Task: estimate the PBEsol result for lithium sodium iodide (LiNa3I4) (space group I-42m).
Answer: bulk modulus 12 GPa

Task: estimate the PET-OMat-S (machine-learned potential) result for Na3Ca3AsSb2 (space group P-62m).
Answer: bulk modulus 34 GPa

Task: estimate the rVV10 result for H3LiS2 (space group C2/m).
Answer: bulk modulus 13 GPa

Task: estimate the EAM (force field) result for Pt8Ag (space group I4/mmm).
Answer: bulk modulus 270 GPa

Task: estimate the PBEsol result for lanthanum lutetium cobalt silicide (LaLu3Co4Si4) (space group I4mm).
Answer: bulk modulus 91 GPa

Task: estimate the PBEsol result for intermetallic Sc2ZnAl (space group Pmma).
Answer: bulk modulus 83 GPa

Q: What does MACE-MPA-0 (machine-learned potential) give for intermetallic La2Co3Ni (space group R-3m)?
A: The bulk modulus is 106 GPa.

Task: estimate the PET-OMAD-S (machine-learned potential) result for calcium magnesium phosphide (CaMg5P4) (space group P-3m1).
Answer: bulk modulus 58 GPa

Task: estimate the PET-MAD-S 1.6 (machine-learned potential) result for NbMo7C4 (space group P3m1).
Answer: bulk modulus 253 GPa

Q: What does PET-OMat-S (machine-learned potential) give for S2SeY2 (space group C2/c)?
A: The bulk modulus is 50 GPa.

Task: estimate the PBEsol result for intermetallic MgAg3 (space group Pmmm).
Answer: bulk modulus 93 GPa

Task: estimate the PBEsol result for sodium thallium indium iodide (Na2TlInI4) (space group P2/m).
Answer: bulk modulus 17 GPa

Q: What does PBEsol give for intermetallic Au2Cu3 (space group R-3m)?
A: The bulk modulus is 152 GPa.

Experimentally, GeMg2O4 (phase not stated) has a bulk modulus of 179 GPa.
Task: estimate the PBEsol result for GeMg2O4 (space group I-42m).
Answer: bulk modulus 81 GPa

Q: What does optPBE-vdW give for AsBaO6Rh (space group P312)?
A: The bulk modulus is 97 GPa.

Task: estimate the PBEsol result for intermetallic PdInSn (space group Ima2).
Answer: bulk modulus 101 GPa

Q: What does PBEsol give for calcium molybdenum boride (CaMoB4) (space group P6/mmm)?
A: The bulk modulus is 204 GPa.

Task: estimate the PBEsol result for intermetallic NbMnGa (space group I4mm).
Answer: bulk modulus 181 GPa

Measurements on AlF3 (R-3c) find a bulk modulus of 53.06 GPa (powder, 295 K, diamond-anvil X-ray diffraction).
Task: estimate the r²SCAN result for α-AlF3.
Answer: bulk modulus 46 GPa

Task: estimate the PBEsol result for BP2Ru3Sc3 (space group P-62m).
Answer: bulk modulus 192 GPa

Q: What does PBEsol give for ClCsF6 (space group R-3)?
A: The bulk modulus is 10 GPa.

Measurements on Ta2AlC (MAX 211) find a bulk modulus of 251 GPa (anvil cell compression).
Task: estimate the PET-OMat-S (machine-learned potential) result for tantalum aluminum carbide (Ta2AlC) (space group R3m).
Answer: bulk modulus 188 GPa

Task: estimate the PET-OMat-S (machine-learned potential) result for CuPt2Ru3Sc3Zr3 (space group Imm2).
Answer: bulk modulus 147 GPa

Task: estimate the PBEsol result for TiCu3 (space group P4/mmm).
Answer: bulk modulus 147 GPa

Task: estimate the PBEsol result for magnesium mercury sulfide (MgHgS2) (space group I-42d).
Answer: bulk modulus 59 GPa

Q: What does PET-OMAD-S (machine-learned potential) give for intermetallic TaRhPt2 (space group P4/mmm)?
A: The bulk modulus is 265 GPa.

Task: estimate the PET-OMat-S+D3(BJ) (machine-learned potential) result for HfSn4S6Se4 (space group P3m1).
Answer: bulk modulus 38 GPa

Task: estimate the PBEsol result for HMgPRa (space group P3m1).
Answer: bulk modulus 43 GPa

Task: estimate the PBEsol result for Lu2Nb2O5S3 (space group P1).
Answer: bulk modulus 107 GPa

Task: estimate the PBEsol result for magnesium scandium nitride (MgSc2N) (space group R-3m).
Answer: bulk modulus 79 GPa

Q: What does HSE06 give for AgNi (space group Pm-3m)?
A: The bulk modulus is 196 GPa.

Q: What does PBEsol give for sodium lanthanum titanium oxide (NaLaTi2O6) (space group C2/m)?
A: The bulk modulus is 70 GPa.